Computed values

Sr2TiSnO6 (space group P4/mmm)
functional: r²SCAN
density ρ: 5.708 g cm⁻³
mean distance to the closest neighbouring atom: 2.131 Å
unit-cell parameter a: 3.999 Å
c-axis lattice parameter: 7.966 Å
mean bond length between the Ti site and its 6 nearest neighbours: 1.975 Å

BaCd2CSe (space group P3m1), -1% biaxial strain in the (0001) plane
functional: PET-MAD-S 1.6+D3(BJ) (machine-learned potential)
mean atomic volume: 23.1 A^3/atom

RbCuMnS2 (space group I-4m2), -3% biaxial strain in the (001) plane
functional: PBEsol
magnetization M: 1.00 μB/atom

TiO2 (space group Fd-3m)
functional: PET-OMat-S (machine-learned potential)
mean atomic volume: 24.8 A^3/atom
experiment: TiO2 (P42/mnm): volume = 10.39 Å³/atom (300 K, diffraction)